## AlCHfV (space group P-3m1, no. 164), 0% unlike-species pairs, P-3m1 ordering
LDA (VWN) results
density of states within about 0.4 eV of the Fermi level: 0.491 states/eV per atom

## Hf2Ti3B2C3 (space group Cm), -0.5% biaxial strain in the (010) plane
GGA-PBE results
volume: 11.7 Å³ per atom

## GeSnTe2 (space group R-3m, no. 166), +2.4% equibiaxial strain in (0001)
MACE-MPA-0 (machine-learned potential) results
energy relative to the unstrained cell: 5.743 meV/atom
mean in-plane stress, positive in tension: 1.266 GPa

## TaZrTe4 (space group P2/m)
rVV10 results
volume: 29.6 Å³ per atom

## CsCl-type AlRh
GGA-PBE results
bulk modulus: 196 GPa

## HfZrSi2O8 (space group I-4m2), -1.5% biaxial strain in the (110) plane
GGA-PBE results
electron effective mass: 1.70 electron masses

## CaPb (space group P4/mmm)
GGA-PBEsol results
density: 7.162 g/cm³
mean distance to the nearest neighbour: 3.387 Å
lattice constant a: 3.553 Å
lattice constant c: 4.542 Å
mean distance from the Pb site to its 10 nearest neighbours: 3.420 Å

## CdMg2Se4Zn (space group P4/mmm, no. 123)
SevenNet-l3i5 (machine-learned potential) results
volume: 21.4 Å³ per atom

## SnPtSe4 (space group P2/m)
PBE+D3(BJ) results
volume: 22.5 Å³ per atom

## As2In3Sb (space group P2/m, no. 10)
PET-MAD-S 1.6 (machine-learned potential) results
remark: without LO-TO splitting
highest zone-center phonon: 162 cm⁻¹

## NSc3Y (space group Pm-3m, no. 221)
GGA-PBE results
lowest optical phonon at the zone centre (negative if imaginary): 161.3 cm⁻¹

## MoRu3 (space group Imm2, no. 44), uniaxially strained by +0.75% along [001]
LAK results
density of states within about 0.2 eV of the Fermi level: 0.810 states/eV per atom
mean Fermi velocity: 5.123 10⁵ m/s

## Y3Sc2N5 (space group R-3m)
GGA-PBE results
remark: doubtful: the gap is so narrow that the bands may be crossed or inverted
computed smallest direct gap: 0.666 eV

## SnMgO2 (space group P4mm)
HSE06@PBE results
computed band gap: 2.23 eV

## Ge2LiN3 (space group Cmc21, no. 36), at the lattice parameters of LiSi2N3
GGA-PBEsol results
mean distance to the nearest neighbour: 1.806 Å
mean distance from the Ge site to its 4 nearest neighbours: 1.812 Å

## CuSn (space group P4/mmm, no. 123)
GGA-PBE results
lowest optical phonon at the zone centre (negative if imaginary): 68.32 cm⁻¹

## SSe3W2 (space group P-3m1, no. 164)
PET-OMat-S+D3(BJ) (machine-learned potential) results
energy relative to the P3m1 order: 1.255 meV/atom

## NbTa3 (space group Cmmm, no. 65), at the lattice parameters of NbW3
r2SCAN meta-GGA results
density of states within about 0.2 eV of the Fermi level: 1.230 states/eV per atom
mean Fermi velocity: 5.122 10⁵ m/s

## MoScTi6 (space group P-6m2, no. 187)
PET-OMAD-S (machine-learned potential) results
formation energy: 0.10 eV per atom

## As3Ga2In4N3 (space group Cm, no. 8)
PET-OMAD-S (machine-learned potential) results
bulk modulus: 84 GPa

## BeSe2Zn (space group P3m1, no. 156)
PET-OMat-S (machine-learned potential) results
volume: 20.4 Å³ per atom

## Ca2Ge2MgPb (space group P-4m2, no. 115)
GGA-PBE results
formation energy: -0.28 eV per atom

## MoSTe3W (space group P3m1, no. 156), uniaxial ε_[11-20] = +2%, ε_⊥ = 0
HSEsol results
computed band gap: 0.73 eV

## CoPd (space group P-6m2, no. 187)
AM05 results
density of states within about 0.2 eV of the Fermi level: 1.037 states/eV per atom
mean Fermi velocity: 3.282 10⁵ m/s
spin polarisation near the Fermi level: -73.86 %
largest spin moment on one atom: 1.908 μB
observed: CoPd (alloy, Fm-3m): ordered moment 2 μB (for Co, neutron diffuse scattering)

## Ge3SnO8 (space group C2/m)
LDA+U results
electron effective mass: 0.20 electron masses

## Cs6FeMnO5 (space group Cm, no. 8)
PBE+U results
volume: 27.6 Å³ per atom

## FeMgO10Zn8 (space group P1, no. 1)
PBE+U results
largest spin moment on one atom: 3.720 μB

## Sb4S3Te3 (space group C2/m)
MACE-MPA-0+D3(BJ) (machine-learned potential) results
remark: without LO-TO splitting
highest zone-center phonon: 238 cm⁻¹

## W3TiS3Se5 (space group P3m1)
PBE+D3(BJ) results
formation energy: -0.78 eV per atom

## O7Sc3Ta (space group C2221, no. 20), +1% equibiaxial strain in (001)
GGA-PBE results
energy relative to the unstrained cell: 1.661 meV/atom
mean in-plane stress, positive in tension: 2.519 GPa

## O6Pb2SnTi (space group Fm-3m, no. 225), -2.25% (001) biaxial strain, out-of-plane dimension fixed
GGA-PBEsol results
computed band gap: 2.55 eV

## C4Si3Sn (space group Amm2, no. 38), uniaxially strained by +3% along [001]
GGA-PBE results
longest distance from Si to its first shell of neighbours: 2.016 Å
mean transverse strain: -0.736 %